Computed values

## Bi₃CsSe₅ in Pnma, #62
BLYP results
computed band gap: 1.0 eV

## In₂Li₂GeSe₆ in Cc, #9
r2SCAN0 results
cell volume per atom: 26 A^3/atom
observed: volume = 25.68 Å³/atom (296 K, diffraction)

## cubic V₃Si
HSE results
V spin moment: 0.10 μB

## NH6AsO4 in I-42d
SCAN results
a-axis length: 7.571 Å
lattice constant c: 7.735 Å
observed: a = 7.694, c = 7.718 Å (tetragonal, paraelectric)

## HoNiSb in F-43m
B3LYP results
remark: 4f levels left out
computed band gap: 0.9 eV
observed: band gap = 0.15 eV (thermal activation gap)

## CdTl₄I₆ in P4/mnc, #128
r2SCANh results
cell volume per atom: 39 A^3/atom
observed: volume = 37.16 Å³/atom (293 K, diffraction)

## IrGe in Pnma, #62
HSE06+D3 results
heat of formation: -0.5 eV/atom
observed: formation enthalpy = -66.2 kJ/mol (by direct synthesis calorimetry)

## Cd₄As₂I₃ in Pa3̄, #205
B3LYP results
a-axis length: 13.489 Å
observed: a = 12.993 Å (diffraction)

## A15 SnV₃
PBE+D3 results
total magnetic moment per atom: 0.0 Bohr magnetons per atom

## GaP
r²SCAN results
clamped-ion dielectric permittivity ε(∞): 9.19
observed: electronic permittivity = 9 (zincblende, 298 K)

## VMg₂BiO₆ in Pnma, #62
revPBE results
cell volume per atom: 14 A^3/atom

## spinel Cr₂CdS₄, on the r2SCAN structure
LC-ωPBE results
computed band gap: 6.7 eV
observed: optical gap = 1.57 eV (spinel, optical measurements)

## gamma-CuBr in F4̄3m, #216, on the r2SCAN+D4 structure
r²SCAN results
remark: of the electrons alone, at long wavelengths
real part of the refractive index: 2.26
Δn: 0.000
observed: refractive index = 2.16 (at 535 nm)

## LuN in Fm-3m
OFR2 results
a-axis length: 4.715 Å
observed: a = 4.766 Å (rock-salt)

## cubic BaF2 in Fm-3m
PBE+D3 results
single-crystal elastic constant C33: 89.7 GPa
single-crystal elastic constant C44: 23.9 GPa
single-crystal elastic constant C66: 23.9 GPa
observed: C44 = 25.7 GPa (at 298 K, by ultrasonic pulse superposition, on a single crystal)

## NaBH4 in P42/nmc
BEEF-vdW results
cell volume per atom: 9 A^3/atom